First-principles data

| compound | symmetry | case | theory | remark | result | experiment |
|---|---|---|---|---|---|---|
| orthorhombic Ba2AuO3 | Immm | - | LDA | - | density of states N(E) averaged over approximately EF ± 0.2 eV 0.077 states/eV per atom | - |
| rhombohedral ordered Sn0.5Ge0.25Si0.25 | R3m | - | r²SCAN | - | lowest q = 0 optical phonon frequency ν_opt (minus sign if imaginary) 36.11 1/cm | - |
| YPd2Al | P63/mmc | at 12 GPa | r²SCAN | - | lowest q = 0 optical phonon frequency ν_opt (minus sign if imaginary) 86.53 1/cm | - |
| hexagonal BaNiO3 | P63mc | - | LDA | - | calculated min. direct gap 1.128 eV | - |
| Ga2BN2As | Imm2 | - | WC | - | calculated band gap 0.65 eV | - |
| trigonal TiMo3N4 | P-3m1 | - | LDA | - | formation energy per atom -1.15 eV atom⁻¹ | - |
| orthorhombic RbAuSeS | Pmc21 | - | LDA | - | mean atomic volume 26.0 Å³/atom | - |
| cubic Ti6GaSb | Pm-3 | - | PET-OMat-S (machine-learned potential) | - | mean atomic volume 17.1 Å³/atom | - |
| monoclinic MnFeIr6Al4 | C2/m | - | LDA | - | density of states N(E) averaged over approximately EF ± 0.4 eV 0.527 states/eV per atom; electron spin polarization in an energy window around EF -24.98 %; largest atomic spin magnetic moment 3.552 μ_B | - |
| hexagonal ScSb | P63/mmc | - | LDA | - | mean atomic volume 24.4 Å³/atom | ScSb (Fm-3m): volume = 25.14 Å³/atom (diffraction) |
| Sn3S4Se2 | P3m1 | - | HSE06+D3(BJ) | - | calculated min. direct gap 2.059 eV | - |
| triclinic LiFeCl6 | P-1 | in the LiRuCl6 lattice | M08-SO | - | largest atomic spin magnetic moment 3.687 μ_B | - |
| orthorhombic SiC | Imm2 | - | GFN1-xTB (tight binding) | without LO-TO splitting | ω_max(Γ) 830 1/cm | SiC (3-layer polytype, F-43m): highest zone-centre phonon = 795 cm⁻¹ (Raman) |
| trigonal Cd4Hg2STe5 | P3m1 | - | PET-OMAD-S (machine-learned potential) | - | elastic modulus C44 11.11 GPa; polycrystalline Poisson's ratio ν (Hill average) 0.360; longitudinal acoustic velocity (polycrystalline average) 3.009 km s⁻¹; aggregate shear-wave velocity VS 1.408 km s⁻¹; Debye temperature from elastic wave velocities 147.4 K | - |
| orthorhombic Zr2NiSi2 | Immm | - | PBEsol | - | formation energy per atom -0.98 eV atom⁻¹ | - |
| MoIr2Al | P4/mmm | - | HSE06 | - | density of states N(E) averaged over approximately EF ± 0.2 eV 0.200 states/eV per atom; average Fermi velocity 9.705 10⁵ m/s; G_VRH 186.7 GPa; Young's modulus (Voigt–Reuss–Hill average) 464.4 GPa; elastic modulus C11 600.0 GPa; elastic modulus C12 124.9 GPa | - |
| HfZr3Br8 | R3m | - | v2-sregTM | - | calculated min. direct gap 0.740 eV | - |
| cubic FeNbF6 | Fm-3m | - | LDA+U | - | calculated band gap 0.00 eV | - |
| WMoS4 | R3m | - | DD-RSH-CAM | - | calculated band gap 1.37 eV | Mo0.5W0.5S2 (R3m): optical gap = 1.87 eV (nanostructure, 1 layer, 295 K, reflectance contrast) |
| rhombohedral ZnAlAsSe | R3m | -1% (0001) biaxial strain | PET-OMAD-S (machine-learned potential) | - | mean atomic volume 22.3 Å³/atom | - |
| orthorhombic tridymite (SiO2) | C2221 | [001] axis strained uniaxially by -1% | Vashishta (force field) | - | E_strained − E_unstrained 0.185 meV atom⁻¹; uniaxial stress σ (positive in tension) -0.408 GPa | - |
| tetragonal ScZrRuCo | P4mm | +2.4% (100) biaxial strain | HSE06 | without LO-TO splitting | ω_max(Γ) 299 1/cm | - |
| rhombohedral YZnPO | R-3m | shear strain of +2.25% between the [1-100] and [11-20] directions | r²SCAN | - | lowest q = 0 optical phonon frequency ν_opt (minus sign if imaginary) 85.81 1/cm | - |
| rhombohedral RbScTe2 | R-3m | - | HSE06 | - | calculated band gap 1.65 eV | - |